DFT results

SiO2 (P21, #4); DFT-HSE06; theoretical band gap: 7.43 eV; vs experimental value: SiO2 (amorphous, fused silica): band gap 9.0 eV (298 K)
cubic LaTiO3 (Pm-3m, #221); DFT-r2SCAN; density: 6.394 g/cm³; mean distance to the nearest neighbour: 2.131 Å; lattice constant a: 3.936 Å; mean distance from the Ti site to its 6 nearest neighbours: 1.968 Å; vs experimental value: a = 3.92 Å (diffraction)
C4H4GaI3N2 (P-1, #2), at 2 gigapascals; DFT (LDA); volume: 16.0 Å³/atom; vs experimental value: C4H4GaI3N2 (P-1) at ambient pressure: volume 19.56 Å³/atom (123 K, diffraction)
Fe2Au5Si (Pbam); PET-OMat-S (machine-learned potential) (remark: not the ground state); formation energy: 0.15 eV/atom
Fe3Ge (Pm-3m); DFT-PBEsol; elastic Debye temperature: 430.9 K
TiSe3 (Cmcm); HSE06+D3(BJ) (remark: doubtful); theoretical smallest direct gap: 0.638 eV
Ta8Nb3 intermetallic (C2/m, #12), at 3 gigapascals; DFT-PBEsol; density of states within about 0.4 eV of the Fermi level: 1.314 states/eV per atom
AlBSb2 (R3m, #160), +1.5% biaxial strain parallel to (10-10); MACE-MPA-0 (machine-learned potential); volume: 24.2 Å³/atom